First-principles data

WC run on intermetallic CoNi in R-3m, #166, (10-10) surface, 5.6 Å film finished: average DOS within approximately ±0.2 eV of the Fermi level = 1.379 states/eV per atom, spin polarization near E_F = -77.64 %, maximum local spin moment = 1.833 μ_B
LDA run on intermetallic PtCu in C2/m, #12, (100) surface, 10.6 Å film (remark: doubtful: it includes the strain energy of another functional's geometry) finished: surface energy per unit area = 2.67 J/m^2
HSE03 run on silicon dioxide (SiO2) in Ima2, #46, N_O center (site 3 of 3), 12.5% N finished: theoretical largest eigenvalue gap in the neighborhood of the Fermi level = 3.605 eV, theoretical ε(lowest unoccupied) − ε(highest occupied) = 2.562 eV, total magnetic moment per cell = 1 μ_B, maximum local spin moment = 0.575 μ_B; vs measured: undoped SiO2 (amorphous): band gap = 8.9 eV (approximate)
GGA-PBE run on hafnium titanium nitride HfTiN in Pmn21, #31, (100) surface, 4.7 Å film finished: average nearest-neighbour interatomic distance = 2.025 angstrom, separation of the film's two opposite outermost atomic planes = 3.099 angstrom, shortest interatomic contact = 1.936 angstrom
GGA-PBE run on hcp zirconium, neutral Zr_i center, 36-atom cell finished: average DOS within approximately ±0.4 eV of the Fermi level = 1.071 states/eV per atom
GGA-PBEsol run on MnS in R-3m, Cl substituting for S, 1 in 14 finished: a-axis lattice constant = 3.563 angstrom, cell length c = 8.688 angstrom, avg. dopant–NN distance (6 neighbors) = 2.737 angstrom, change in cell volume per atom = -0.329 %
r²SCAN run on beta-Ga2O3 in C2/m finished: volume = 10.6 Å3/atom; vs measured: volume = 10.44 Å³/atom (273 K, diffraction)
PBE+D3 run on BiSbSe2Te, P_Se center (next to 1 Bi and 2 Sb) in a sheet, 1 in 8 finished: work function Φ = 5.44 eV
GGA-PBEsol run on K2PbPCl in Cmmm, #65 (remark: doubtful: it includes the strain energy of another functional's geometry) finished: heat of formation = -0.62 eV/atom
GGA-PBEsol run on ordered Ta0.25Nb0.75N in P-6m2, #187 finished: average DOS within approximately ±0.4 eV of the Fermi level = 0.199 states/eV per atom
PBEsol+D3(BJ) run on BiSbTe3 in P2/m, #10, nanosheet, 2 layers finished: E_vac − E_CBM = 4.46 eV
LDA run on SO6I2 in C2/c, #15, nanosheet, 1 layer finished: E_vac − E_VBM = 7.53 eV
r²SCAN+D3(BJ) run on niobium tetrabromide (NbBr4) in C2/m, #12 finished: a-axis lattice constant = 12.42 angstrom, b lattice parameter = 7.161 angstrom, cell length c = 8.670 angstrom, conventional unit-cell parameter β = 131.6 °; vs measured: b = 7.182 Å (298 K, powder X-ray diffraction, on the paper's own axes)
PET-OMAD-S (machine-learned potential) run on ordered PbS0.4Se0.6 in C2/m, #12, (110) surface, 16.4 Å film finished: surface energy per unit area = 0.41 J/m^2
GGA-PBEsol run on Al6As2PSb3 in Pmm2, #25 finished: orientationally averaged effective hole mass (harmonic average) = 0.282 mₑ, modulus of rigidity (Hill average) = 34.06 GPa, Hill-averaged Young's modulus = 86.58 GPa, maximum zone-centre vibrational frequency of the computational cell = 401.4 cm⁻¹, excess enthalpy over a mechanical mixture of Pmm2 Al2AsSb and Pmm2 Al2PSb = 0.526 meV atom⁻¹, Hill-averaged Poisson ratio = 0.271
r²SCAN+D3(BJ)-ATM run on KLaZrSnO6 in I4/mmm, #139 (remark: doubtful: the cell and its end members may not have kept one structure) finished: excess enthalpy over a mechanical mixture of P4/mmm KLaSn2O6 and P4/mmm KLaZr2O6 = -15.77 meV atom⁻¹
LDA run on GeBiScTe4, neutral Va_Sc center in a sheet, 28-atom cell (remark: doubtful: the cell, or its vacuum, may be too small for this result) finished: work function Φ = 5.55 eV
GGA-PBEsol run on intermetallic Mn2Fe3 in C2/m, #12, (001) surface, 13.3 Å film finished: average DOS within approximately ±0.2 eV of the Fermi level = 1.143 states/eV per atom, spin polarization near E_F = 34.34 %, maximum local spin moment = 3.281 μ_B
LDA run on rutile germania in P42/mnm, #136, (100) surface, 15.6 Å film finished: E_vac − E_VBM = 8.50 eV
GGA-PBE run on ordered Mg0.5Zn0.5O in P3m1, #156, Al_Zn center (site 1 of 3), 1 in 9 finished: a-axis lattice constant = 3.296 angstrom, cell length c = 15.65 angstrom, avg. dopant–NN distance (4 neighbors) = 1.812 angstrom, change in cell volume per atom = -0.045 %
revPBE run on lithium silver chloride Li2AgCl3 in Immm, #71, (010) surface, 7.9 Å film finished: E_vac − E_CBM = 2.44 eV
LDA run on ordered Hf0.75Zr0.25O2 in P-42m, #111, In_Zr center, 1 in 4 (remark: doubtful) finished: total magnetic moment per cell = 0.001 μ_B, maximum local spin moment = 0.000 μ_B
GGA-PBEsol run on SnGeSSe in R3m, #160, (11-20) surface, 8.0 Å film finished: surface energy per unit area = 0.28 J/m^2
PET-OMat-S (machine-learned potential) run on Ga6AsP3N2 in P1, #1 finished: excess enthalpy over a mechanical mixture of Cmc21 Ga3P2N and Cmc21 Ga3As2N = 3.133 meV atom⁻¹
GGA-PBE run on cadmium manganese telluride CdMnTe2 in P-3m1, #164 (remark: not the ground state) finished: heat of formation = -0.16 eV/atom
r²SCAN run on δ-Pd2Al3 finished: a-axis lattice constant = 4.210 angstrom, cell length c = 5.176 angstrom; vs measured: a = 4.216, c = 5.166 Å (hexagonal, X-ray diffraction)
r²SCANh run on layered Li2MnO3 in C2/m finished: theoretical largest eigenvalue gap in the neighborhood of the Fermi level = 3.839 eV, theoretical ε(lowest unoccupied) − ε(highest occupied) = 3.839 eV, maximum local spin moment = 2.552 μ_B; vs measured: band gap = 2.17 eV (powder, diffuse reflectance), ordered moment = 2.296 μB (single crystal, for Mn, 10 K, single-crystal neutron diffraction)
LDA run on intermetallic NbMoRu6 in P4/mmm, #123, neutral Va_Mo center, under +2% of biaxial strain in the (001) plane, 32-atom cell, from the pure elements (remark: doubtful: it includes the strain energy of another functional's geometry) finished: formation energy E_f = 4.36 eV
GGA-PBE run on magnesium cadmium oxide Mg5CdO6 in C2/m, #12, (100) surface, 4.6 Å film finished: work function Φ = 3.84 eV
GGA-PBEsol run on PbSn4Te5 in I4/mmm, (110) surface, 6.4 Å film finished: E_vac − E_CBM = 3.49 eV
LDA run on wurtzite boron phosphide, (10-10) surface, 8.3 Å film finished: E_vac − E_VBM = 5.31 eV
GGA-PBE run on tin molybdenum sulfide SnMoS4 in Pmmn, #59, nanosheet, 2 layers finished: work function Φ = 5.95 eV